Computed values

Task: estimate the GFN1-xTB (tight binding) result for 27R-SiC (R3m, #160).
Answer: mean electron mass 0.58 electron masses
Experiment gives SiC (α, P63mc) an electron mass of 0.6 m_e (averaged effective mass).

Q: What does LDA (VWN) give for TlTe (I4/mcm, #140) (remark: doubtful)?
A: The density of states within about 0.4 eV of the Fermi level is 0.257 states/eV per atom.

Q: What does PBEsol give for ordered GaP0.5As0.5 (Pmn21, #31) (-1% biaxial strain in the (001) plane)?
A: The volume is 21 Å³ per atom.

Task: estimate the r2SCAN+rVV10 result for ordered Ta0.5Nb0.5N (P3m1, #156) (at 5 GPa).
Answer: density of states within about 0.4 eV of the Fermi level 0.264 states/eV per atom

Task: estimate the PBEsol result for Ge3Si11 (Imm2, #44) (+1.5% uniaxial strain along [100]).
Answer: longest distance from Si to its first shell of neighbours 2.403 Å and mean transverse strain -0.321 %

Task: estimate the r2SCAN+rVV10 result for CrTiCN (R3m, #160) (on the lattice of TiMoCN).
Answer: density of states within about 0.2 eV of the Fermi level 0.319 states/eV per atom, mean Fermi velocity 3.510 10⁵ m/s, spin polarisation near the Fermi level 46.57 % and largest spin moment on one atom 2.705 μB

Q: What does PBE give for SnTiSrBaO6 (Pmmm, #47)?
A: The lattice constant a is 4.075 Å, the lattice constant b is 5.730 Å, the lattice constant c is 5.750 Å, the density is 6.030 g/cm³, the mean distance to the nearest neighbour is 2.171 Å and the shortest distance from O to its first shell of neighbours is 1.976 Å.

Task: estimate the LDA result for 2H-WSe2 (P63/mmc) (-3% uniaxial strain along [0001]).
Answer: volume 19 Å³ per atom
Experimentally, unstrained WSe2 (P63/mmc) has a volume of 20.15 Å³/atom (diffraction).

Q: What does PET-OMat-S (machine-learned potential) give for SnAlLa6 (P4/mmm, #123)?
A: The volume is 32 Å³ per atom.

Q: What does r2SCAN give for ordered InTe0.5S0.5 (Fmmm, #69) (+1% biaxial strain in the (001) plane)?
A: The volume is 31 Å³ per atom.

Task: estimate the LDA result for Zn2CaSb2 (P-3m1, #164) (+3% biaxial strain in the (0001) plane, other dimensions held).
Answer: mean distance to the nearest neighbour 2.802 Å, shortest distance from Zn to its first shell of neighbours 2.703 Å and longest distance from Zn to its first shell of neighbours 2.756 Å

Task: estimate the LDA result for TiZnLa2O6 (R-3, #148).
Answer: energy of formation -3.3 eV per atom

Q: What does PBEsol give for ReMo4 (C2/m, #12) (+1% biaxial strain in the (001) plane, other dimensions held) (remark: doubtful)?
A: The energy relative to the unstrained cell is 5.934 meV/atom.

Q: What does PW91 give for Zr3TaAl2C2 (P3m1) (+1.5% uniaxial strain along [0001])?
A: The density of states within about 0.2 eV of the Fermi level is 0.357 states/eV per atom, the energy relative to the unstrained cell is 2.020 meV/atom and the uniaxial stress, positive in tension is 2.846 GPa.

Task: estimate the RPBE+D3 result for 4H-Ag (P63/mmc).
Answer: density of states within about 0.2 eV of the Fermi level 0.279 states/eV per atom and mean Fermi velocity 13.61 10⁵ m/s

Q: What does PET-OMat-S (machine-learned potential) give for CrW2CN2 (Amm2)?
A: The shear modulus (Hill average) is 169.2 GPa, the Young's modulus (Hill average) is 431.7 GPa, the Poisson's ratio (Hill average) is 0.275, the longitudinal speed of sound in a polycrystal is 6.483 km/s, the transverse speed of sound in a polycrystal is 3.610 km/s and the elastic Debye temperature is 559.3 K.

Q: What does CHGNet 0.3.0 (machine-learned potential) give for infinite-layer FeCaO2 (P4/mmm, #123) (on the lattice of CaCuO2)?
A: The bulk modulus is 138 GPa.

Task: estimate the PBEsol result for MnMoPAs (P3m1) (remark: not the ground state).
Answer: volume 14 Å³ per atom

Q: What does PBE give for Mo3NbN4 (P2/m, #10)?
A: The density of states within about 0.2 eV of the Fermi level is 0.492 states/eV per atom.

Task: estimate the PBEsol+D3(BJ) result for LiZnF3 (Cmcm) (at 16 GPa).
Answer: computed band gap 5.1 eV

Task: estimate the vdW-DF result for SiO2 (I41/amd, #141) (at 4 GPa).
Answer: enthalpy relative to the P41212 structure 123.4 meV/atom

Task: estimate the PBE result for Ni2PCl (P-4m2, #115) (remark: without LO-TO splitting).
Answer: top optical phonon 472 cm⁻¹

Task: estimate the PBEsol result for CoCuMg14O16 (P4/mmm, #123) (-1.5% biaxial strain in the (001) plane).
Answer: largest spin moment on one atom 2.356 μB, energy relative to the unstrained cell 4.834 meV/atom and mean in-plane stress, positive in tension -5.133 GPa

Q: What does PET-OMAD-S (machine-learned potential) give for Sn2Ge2Se3Te (P4/mmm, #123)?
A: The bulk modulus is 47 GPa.